Computed values

B3PW91 run on orthorhombic Rb2TeS2 (#36), under biaxial strain of +3% in the (001) plane finished: calculated min. direct gap = 2.355 eV
revPBE0 run on hexagonal TlY2RbSe4 (#187) finished: calculated min. direct gap = 4.060 eV
TM run on monoclinic BiSb3STe5 (#6), uniaxial strain ∥ [001]: +1.2% finished: calculated min. direct gap = 0.308 eV
evGW0@r²SCAN run on monoclinic AlGaIn2Sb4 (#8) finished: calculated min. direct gap = 0.705 eV
vdW-DF-cx run on α-GeSe (Pnma) finished: calculated min. direct gap = 0.903 eV; vs experimental value: smallest direct gap 1.15 eV (single crystal, room-temperature absorption)
rVV10 run on triclinic GeC2N2S2 (#2), at the lattice parameters of SnC2N2S2 finished: calculated min. direct gap = 2.211 eV
HSE06 hybrid DFT run on monoclinic Cu2GeS3, uniaxial ε_[001] = +1.6%, ε⊥ = 0 finished: calculated min. direct gap = 1.151 eV; vs experimental value: unstrained Cu2GeS3 (Cc): band gap 1.59 eV (exciton photoluminescence)
PBE0+SOC run on rhombohedral Pb2TeI2 (#166) finished: calculated min. direct gap = 1.737 eV
HISS+SOC run on trigonal PbBaSO6 (#149), at the lattice parameters of RaPbSO6 finished: calculated min. direct gap = 4.143 eV
DD-r²SCANH run on monoclinic ZnAg2SiSSe3 (#8) finished: calculated min. direct gap = 1.934 eV
HSE06 hybrid DFT run on monoclinic CdCu2SiO3Se (#8) (remark: doubtful) finished: calculated min. direct gap = 0.874 eV
HSE06 hybrid DFT run on rhombohedral ordered Sc0.75Al0.25N (#166) finished: calculated min. direct gap = 2.659 eV
BLYP run on orthorhombic MoYN3 (#40) finished: calculated min. direct gap = 1.317 eV
HSE06 hybrid DFT run on hexagonal AlLuCO (#186), at the lattice parameters of ScAlCO finished: calculated min. direct gap = 3.351 eV
DFT (PBEsol) run on SrSe2 (C2/c) finished: calculated min. direct gap = 0.381 eV
revTPSS run on orthorhombic GaSeS (#53) finished: calculated min. direct gap = 2.138 eV